DFT results

When calcium nickel antimonide (CaNi4Sb2) in I4/mcm is calculated with SevenNet-l3i5 (machine-learned potential), the formation energy is -0.41 eV per atom. When the (010) facet of platinum boride (Pt2B) in Pnnm (5.6 Å film) is calculated with HSE, the work function is 5.07 eV. When Ge substituting for N in CdCN2 in R-3m (1 in 16) is calculated with r²SCAN, the lattice constant a is 3.630 Å, the lattice constant c is 14.79 Å, the mean distance from the doped site to its nearest neighbour is 1.817 Å and the change in volume per atom is 6.471 %. When a neutral Sc-on-Al antisite in ScTiCu4Al2 in Fddd (32-atom cell, from the pure elements) is calculated with GGA-PBEsol, the formation energy is 1.51 eV. We ran HSE on Ga2SiS in I-42d and found that its calculated smallest direct gap is 2.176 eV. When Ba4AsP in P4/mmm is calculated with HSE, the density of states within about 0.2 eV of the Fermi level is 0.482 states/eV per atom. We ran DD-PBE0 on CuCrO2 in Cmcm and found that its calculated widest gap near the Fermi level is 2.523 eV, its calculated gap between filled and empty levels is 2.523 eV and its largest spin moment on one atom is 2.772 μB. As measured, CuCrO2 (R-3m) has a band gap of 3.2 eV and an ordered moment of 2.8 μB (for Cr, give or take 0.2, the largest moment of an elliptical helix, at 5 K, by neutron diffraction, on a single crystal). We ran v2-sregTM on Ta3WMo2 intermetallic in Cmmm and found that its density of states within about 0.2 eV of the Fermi level is 0.743 states/eV per atom. We ran rMS-RPBEl on substitutional Bi on the Te site (Bi_Te) in ZnAg2GeTe4 in I-4 (1 in 16) and found that its calculated gap between filled and empty levels is 0.000 eV. We ran r²SCAN on the (010) surface of Zr3Ru2Si4 in C2/m (6.0 Å film) and found that its surface energy is 2.13 J/m². When substitutional Sc on the Ti site (Sc_Ti) in Ti2NbAl9 intermetallic in I4/mmm (1 in 8) is calculated with TM, the density of states within about 0.4 eV of the Fermi level is 0.372 states/eV per atom. We ran HSE on the (010) facet of ZrRb2Cl4Br2 in C2/m (3.6 Å film) and found that its electron affinity is 3.02 eV. When a 2D slab of PdSe6I2 in P-1 (3 layers) is calculated with EV93, the electron affinity is 4.18 eV. We ran LDA on titanium copper telluride (Ti6CuTe2) in P-62m (remark: doubtful: it includes the strain energy of another functional's geometry) and found that its formation energy is -0.39 eV per atom. When Pd substituting for Cu in SrCuO2 in Cmcm (1 in 8) is calculated with r2SCAN+SOC, the density of states within about 0.4 eV of the Fermi level is 0.176 states/eV per atom. We ran HSE on Co2FeAl intermetallic in Fm-3m and found that its density of states within about 0.4 eV of the Fermi level is 0.397 states/eV per atom, its spin polarisation near the Fermi level is -31.69 % and its largest spin moment on one atom is 3.067 μB. As measured, CoFe0.5Al0.5 (Pm-3m) has an ordered moment of 2.68 μB (film, 10 nm, for Fe, 300 K, XMCD sum rules).